DFT results

[PET-MAD-S 1.6 (machine-learned potential)] Cd2Hg2ZnSe5 in Cm (remark: without LO-TO splitting): highest phonon wavenumber at q = 0 (without LO–TO splitting) = 204 cm^-1
[HSEsol] infinite-layer LaNiO2, -0.8% biaxial strain in the (001) plane (remark: doubtful): strain energy Es = 1.631 meV atom⁻¹, ⟨σ∥⟩ (tension positive) = -2.841 GPa
[MACE-MPA-0 (machine-learned potential)] PdCu3 in I4/mmm (remark: without LO-TO splitting): highest phonon wavenumber at q = 0 (without LO–TO splitting) = 225 cm^-1
[r2SCAN+D3(BJ)-ATM] monoclinic KAsF4 in C2, monoclinic: mean atomic volume = 16.7 Å³ per atom
[MACE-MPA-0 (machine-learned potential)] PdCu4Sb in F-43m: lowest zone-center optical phonon frequency (negative if imaginary) = 53.43 cm^-1
[HSE06+D3(BJ)] Sn2GeSSe5 in P3m1, +3.6% shear strain between [11-20] and [1-100]: computed direct band gap = 0.975 eV, strain energy Es = 3.799 meV atom⁻¹, τ = 1.462 GPa
[EV93] rocksalt BaO, -1.2% biaxial strain in the (001) plane: ε∞ (isotropic average) = 4.022, directionally averaged long-wavelength refractive index = 2.006, birefringence n∥ − n⊥ relative to the optic axis = -0.018; vs experiment: unstrained BaO (Fm-3m): electronic permittivity 3.83, refractive index 1.98 (at 589.3 nm, 293 K)
[GGA-PBEsol] Mg3HgZn4Te8 in P3m1: lowest zone-center optical phonon frequency (negative if imaginary) = 14.70 cm^-1
[GGA-PBEsol] V2Ga3 in C2/m: mean atomic volume = 14.1 Å³ per atom
[WC] cubic Ba3GaO in Pm-3m, cubic: mean density of states in a window of roughly ±0.4 eV centred on EF = 0.783 states/eV per atom, highest Gamma-point phonon wavenumber of the calculated cell = 297.7 cm^-1
[SOGGA] hexagonal Pd3Cu in P63/mmc, hexagonal: mean density of states in a window of roughly ±0.2 eV centred on EF = 1.068 states/eV per atom, Voigt–Reuss–Hill shear modulus = 56.31 GPa, Young's modulus (Voigt–Reuss–Hill average) = 154.6 GPa, stiffness matrix element C11 = 298.7 GPa, stiffness matrix element C12 = 177.5 GPa, stiffness matrix element C13 = 138.0 GPa
[GGA-PBEsol] CaHg3F8 in Pm-3m (remark: doubtful): hole eff. mass (directional harmonic avg.) = 2.422 mₑ
[GGA-PBEsol] orthorhombic ordered AlP0.5Sb0.5 in Pmc21, orthorhombic, -1.2% uniaxial strain along [001]: mean atomic volume = 24.3 Å³ per atom
[GGA-PBEsol] tetragonal HfTiMnAu in P4mm, tetragonal (remark: without LO-TO splitting): highest phonon wavenumber at q = 0 (without LO–TO splitting) = 297 cm^-1
[HSE06+D3] ScBrI2 in Cm: average nearest-neighbor distance at the 4-coordinate Sc site = 2.681 Å
[GGA-PBEsol] Pb2GaNbO6 in P4/mmm: computed direct band gap = 1.141 eV
[r²SCAN] tetragonal CsKSe in P42/mmc, tetragonal: lowest zone-center optical phonon frequency (negative if imaginary) = 45.48 cm^-1
[r²SCAN] triclinic ScBi2SbS6 in P1, triclinic: mean atomic volume = 26.5 Å³ per atom
[HSE] orthorhombic ordered BaS0.2Se0.8 in Immm, orthorhombic, +0.8% uniaxial strain along [010]: computed direct band gap = 2.968 eV
[r2SCAN+rVV10] trigonal TaWSe2Te2 in P3m1, trigonal, -1% biaxial strain in the (0001) plane: a = 3.457 Å, c-axis lattice parameter = 13.67 Å, ρ_calc = 9.132 g/cm3, mean nearest-neighbour (NN) spacing = 2.623 Å, minimum distance from Se to its nearest neighbors = 2.554 Å, longest Se–neighbour distance in the first coordination sphere = 2.570 Å
[GGA-PBEsol] orthorhombic MgScInS4 in Imma, orthorhombic: transverse acoustic velocity vT in polycrystalline form = 2.787 km s⁻¹, θD^el = 335.3 K
[HSE] trigonal SrRuTeO6 in P312, trigonal, -2.4% uniaxial strain along [0001], other dimensions held: lowest zone-center optical phonon frequency (negative if imaginary) = 130.5 cm^-1
[optB86b-vdW] GaAlB2As4 in Amm2: computed direct band gap = 0.645 eV
[HSE] rhombohedral MgSnF6 in R-3, rhombohedral: computed direct band gap = 7.695 eV